Simulation summary

HSE06 run on In2AlN2P (Cm) finished: theoretical bandgap energy = 0.55 eV
revPBE run on orthorhombic Sn₃GeSi₂ (010) (Imm2, #44), H-terminated 4.3 Å slab finished: ionization energy = 4.34 eV
PBE run on rhombohedral FeNi₆ (R3̄m, #166) finished: electronic DOS in a window of about ±0.4 eV centered on the Fermi energy = 1.369 states/eV per atom, spin polarisation in the vicinity of the Fermi level = -61.06 %, maximum local spin moment = 2.540 μ_B
PET-OMat-S (machine-learned potential) run on monoclinic SnPbSi₄Ge₆ (Cm, #8) finished: Hill-averaged shear modulus G_H = 37.42 GPa, Young's modulus E in the Hill approximation = 92.52 GPa, ω_max(Γ) of the simulation cell = 379.5 cm-1, ΔH_mix relative to SnSi₂Ge₃ (Imm2) and PbSi₂Ge₃ (Imm2) = 1.270 meV/atom
HSE06 run on trigonal MgCd₂Se₃ (P3m1, #156) finished: theoretical largest energy gap near the Fermi level = 1.897 eV, theoretical HOMO-LUMO gap = 1.897 eV
PET-OMAD-S (machine-learned potential) run on orthorhombic Ta₂CuAl (Pmmm, #47) finished: V/N = 15.4 A^3/atom
PBEsol run on rhombohedral Cd₅S₃SeTe (112̄0) (R3m, #160), film thickness 8.5 Å finished: EA = 4.26 eV
r2SCAN run on tetragonal CuAgBr₂ (P4̄m2, #115) finished: theoretical largest energy gap near the Fermi level = 0.749 eV, theoretical HOMO-LUMO gap = 0.749 eV
r2SCAN run on trigonal KZnLaH₆ (P3m1, #156) finished: theoretical largest energy gap near the Fermi level = 1.910 eV, theoretical HOMO-LUMO gap = 1.910 eV
SCAN run on Al4N3P (P3m1), neutral N vacancy (site 1 of 3), 32-atom cell, from the pure elements (remark: doubtful: it includes the strain energy of another functional's geometry) finished: formation energy E_f = 5.17 eV
HSE06@PBE run on hexagonal boron nitride (P6̄m2, #187) finished: theoretical bandgap energy = 5.63 eV [experiment: optical gap 6.04 eV (deep-UV cryogenic micro-photoluminescence of the exciton)]
MACE-MPA-0 (machine-learned potential) run on chalcopyrite copper gallium selenide, lead at the gallium position (Pb_Ga), on 1 of 8 sublattice sites finished: substitutional energy = 1.28 eV